Computed values

HSE06 predicts that LaYCrN4 (space group P2_1/m) has a computed Eg^dir of 2.395 eV.

MS1 gives the KTlCdSnTe4(001) surface (space group I222) (d_slab = 12.7 Å) a computed Eg^dir of 1.495 eV.

PBE0@PBE predicts that the (001) surface of wolframite-type MgWO4 (space group P2/c) (9.9 Å film) has a computed Eg^dir of 5.872 eV. In the lab, bulk MgWO4 (wolframite, P2/c) shows a band gap of 4.06 eV (direct, optical absorption).

HISS predicts that the CdSiPAs(010) surface (space group Cc) (d_slab = 8.1 Å) has a computed Eg^dir of 1.726 eV.

HSE06 predicts that the TiSiO4(10-10) surface (space group P6_3mc) (d_slab = 4.8 Å) has a computed Eg^dir of 2.275 eV.

HSE06 gives the MgPb3SnS5(11-20) surface (space group R3m) (d_slab = 8.1 Å) (remark: doubtful: the cells may differ in a second way, such as a distortion that only some of them made, so their differences needn't come from the stated change) a computed Eg^dir of 2.149 eV.

HSE06 gives Ga2Al3P5 (space group C2) a computed Eg^dir of 2.831 eV.

HISS gives InGeS3 (space group P-31m) a computed Eg^dir of 3.182 eV and a directionally averaged hole effective mass (harmonic mean) of 1.375 m_0.

HSE06 gives the CsSnSe3(100) surface (space group P-1) (d_slab = 11.8 Å) a computed Eg^dir of 2.240 eV.

HSE06 gives the MgZnO2(100) surface (space group Pmma) (d_slab = 10.6 Å) a computed Eg^dir of 4.046 eV. In experiments on MgZnO2 (alloy, P63mc), the band gap is 4.5 eV (film).

HISS predicts that CaO4Cl2 (space group Ccce) has a computed Eg^dir of 5.613 eV.

HSE06 predicts that the KLiZnTe2(100) surface (space group C2/m) (d_slab = 6.0 Å) has a computed Eg^dir of 2.296 eV.

HSEsol+SOC gives the CsPbTlBr6(11-20) surface (space group P312) (d_slab = 7.5 Å) a computed Eg^dir of 2.830 eV.

LDA gives GaAlBAs3 (space group Cm) a computed Eg^dir of 0.920 eV.

HISS+SOC predicts that the (100) surface of In5As4Sb (space group Imm2) (6.6 Å film) has a computed Eg^dir of 1.253 eV.

optB86b-vdW predicts that MgZrN2 (space group Pnma) has a computed Eg^dir of 1.449 eV.

HSE12s gives an isolated sheet of WSSe (space group Pmma) (1-layer) a computed Eg^dir of 2.042 eV and a directionally averaged hole effective mass (harmonic mean) of 0.369 m_0. As measured, WSSe (alloy, P63/mmc) has an optical gap of 1.77 eV (1 layer, micro-photoluminescence peak).

HSE06 gives a thin (010)-oriented layer of Ge3O4 (ca. 12 Å thick) a computed Eg^dir of 2.553 eV.

HSE06 gives the pyrite-type SiN2(001) surface (d_slab = 6.7 Å) a computed Eg^dir of 4.682 eV.

HISS gives the (010) surface of ZnTiO3 (space group Cmc21) (20.5 Å film) a computed Eg^dir of 4.782 eV. In experiments on bulk ZnTiO3 (R-3), the band gap is 3.1 eV.

HSE06 predicts that the Fr2TaOCl5(100) surface (space group I4mm) (d_slab = 3.5 Å) has a computed Eg^dir of 4.225 eV.

HSE06 predicts that the (010) surface of Ga2PAs (space group P21/m) (5.9 Å film) has a computed Eg^dir of 0.599 eV. Measurements on GaP0.5As0.5 (alloy, F-43m) find a smallest direct gap of 2.04 eV (polycrystal, 1e+17 carriers per cm³, 300 K, electroreflectance).

HISS gives the BaPb2F5I(100) surface (space group P4/nmm) (d_slab = 9.0 Å) a computed Eg^dir of 4.389 eV.

HSE06+D3 gives an isolated sheet of Sb4STe5 (space group Cm) (3-layer slab) a computed Eg^dir of 0.336 eV.